As measured, UO2 (Fm-3m) has an ordered moment of 1.8 μB (for U, neutron diffraction). We ran rev-vdW-DF2 on cubic uranium dioxide and found that its spin moment of uranium is 1.68 μ_B. As measured, UAs2 (P4/nmm) has an ordered moment of 1.6 μB (for U, 4.2 K). When UAs2 (space group P4/nmm) is calculated with r2SCAN, the spin moment of uranium is 1.91 μ_B. We ran vdW-DF-cx on rock-salt uranium monoxide and found that its spin moment of uranium is 1.49 μ_B. When AlB2-type uranium diboride is calculated with SCAN, the spin moment of uranium is 0.00 μ_B. We ran BLYP on uranium trisilicide (space group Pm-3m) and found that its spin moment of uranium is 0.00 μ_B. In the lab, UN (Fm-3m) shows an ordered moment of 0.75 μB (for U). We ran r2SCAN+D3 on rock-salt uranium nitride and found that its spin moment of uranium is 1.51 μ_B. As measured, Ru2Si2U (I4/mmm) has an ordered moment of 0.03 μB (CeCu2Si2 type, for U). When Ru2Si2U (space group I4/mmm) is calculated with r2SCAN+D4, the spin moment of uranium is 2.24 μ_B. When alpha-uranium disilicide is calculated with BLYP, the spin moment of uranium is 1.90 μ_B. We ran BLYP on tetragonal triuranium silicide and found that its spin moment of uranium is 0.00 μ_B. When L12 uranium trialuminide is calculated with r2SCAN, the spin moment of uranium is 2.31 μ_B. We ran HSEsol on uranium tetraboride (space group P4/mbm) and found that its spin moment of uranium is 1.83 μ_B.